| formula | symmetry | case | theory | result | observed |
|---|---|---|---|---|---|
| BaSb2S4 | C2/m | - | r2SCAN+rVV10 | calculated Kane parameter Ep for the transition across the lowest direct bandgap 1.80 eV | - |
| rhombohedral PbMg(CO3)2 | R-3, rhombohedral | - | r²SCAN | fraction of the phonon thermal conductivity carried by interband tunneling at 300 K (r2SCAN BTE) 17 %; r2SCAN Boltzmann-transport lattice thermal conductivity anisotropy (highest/lowest direction) at 300 K 1.28; worst-direction phonon thermal conductivity kph at 300 K (Boltzmann transport, r2SCAN) 1.93 W/(m K); average phonon broadening relative to mode frequency at 300 K from the BTE with the r2SCAN functional 4.4 %; maximum directional lattice thermal conductivity at 300 K from the Boltzmann transport equation with r2SCAN 2.48 W/(m K); phonon mean free path at which the normalized cumulative κL reaches 0.5 (BTE with r2SCAN, T = 300 K) 10.7 nm | - |
| rhombohedral Ba2CuO2Br | R-3m, rhombohedral | - | optB86b-vdW | volume per atom 25.7 Å³/atom | volume = 25.94 Å³/atom (diffraction) |
| Ba3WO5Cl2 | Imm2 | - | r2SCAN+rVV10, under hydrostatic pressure | bulk modulus B under hydrostatic conditions 44 GPa | - |
| tetragonal RbTl2BrCl2 | P4/mmm, tetragonal | - | r2SCAN+rVV10 | ΔHf -1.48 eV per atom | - |
| wurtzite-derived zinc titanium nitride | - | - | r²SCAN | largest principal effective mass of holes 9.06 m_0; VB1–VB2 splitting at the VBM 0.08 eV; minimum energy separation to the next conduction band for states near the CBM 0.17 eV; minimum energy spacing between the highest and second-highest valence bands near the band edge 0.00 eV | - |
| orthorhombic K2AgNbO4 | Amm2, orthorhombic | - | DD-r2SCANH with spin-orbit coupling | offset of the lowest direct gap above the band gap computed with DD-r²SCANH 0.36 eV | - |
| monoclinic CsHI2Cl2 | Cm, monoclinic | - | vdW-DF-cx | ΔHf -0.91 eV per atom | - |
| trigonal K3Ta3V2O14 | P31m, trigonal | - | r²SCAN | ΔHf -2.81 eV per atom | - |
| TlSbS2 | P21/m | - | r2SCAN+rVV10 | ΔHf -0.40 eV per atom | - |
| monoclinic IrOsO2Br4 | C2/m, monoclinic | - | optB86b-vdW | calculated density 7.29 g/cm³; energy above the convex hull of competing phases 111 meV atom⁻¹; DOS(EF) 0.45 per eV per atom | - |
| orthorhombic LiSrP | Pnma, orthorhombic | - | HSE | calculated energy band gap 1.89 eV | - |
| tetragonal Ba2AgS2Br2 | I4/mmm, tetragonal | - | r2SCAN+rVV10 | ΔHf -1.83 eV per atom | - |
| tetragonal NbSiSb | P4/nmm, tetragonal | - | vdW-DF-cx | volume per atom 18.1 Å³/atom | - |
| Hg6(PF6)Te4F3 | R3 | gap: HSE06, wavelength: 589, thickness: 500 | r2SCAN with spin-orbit coupling, by independent particles and with the shift to HSE06's gap, at long wavelengths | long-wavelength refractive index (IPA + SOC) 2.00; independent-particle birefringence in the long-wavelength limit including SOC 0.011 | - |
| trigonal MoReBC | P3m1, trigonal | - | r²SCAN | ΔHf -0.15 eV per atom | - |